Calculated properties

In2O(TeO3)2 in C2/c by DFT-r2SCAN → average volume per atom 15.8 Å3/atom
MnV3(PO4)6 in P1 by r2SCAN+U → average volume per atom 12.3 Å3/atom
zinc nickel selenide ZnNi2Se3 in P-3m1 by DFT-r2SCAN → average volume per atom 17.5 Å3/atom
Er2Mo3O10(SeO3)2·H2O in P21/m by DFT-r2SCAN → average volume per atom 12.9 Å3/atom; vs lab value: volume 12.89 Å³/atom (293 K, diffraction)
Cu-Au-Ga compound Cu6Au5Ga in Cmmm by DFT-r2SCAN → average volume per atom 14.3 Å3/atom
Cu8ZnAl2 in P-1 by DFT-r2SCAN → average volume per atom 12.1 Å3/atom
Na3Ca2ZrO6 in C2/m by DFT-r2SCAN → average volume per atom 13.2 Å3/atom
GaSnO2F in P4mm by DFT-r2SCAN → average volume per atom 13.7 Å3/atom
scandium selenide ScSe3 in Cmcm by r2SCAN+rVV10 → average volume per atom 21.1 Å3/atom
Fe-Ni-Ir compound Fe3Ni2Ir in Cmmm by DFT-r2SCAN → average volume per atom 11.9 Å3/atom
Ba-Cu-Au compound BaCu5Au7 in Imm2 by DFT-r2SCAN → average volume per atom 17.0 Å3/atom
K2CuGeBr5 in Cmc21 by r2SCAN+rVV10 → average volume per atom 28.6 Å3/atom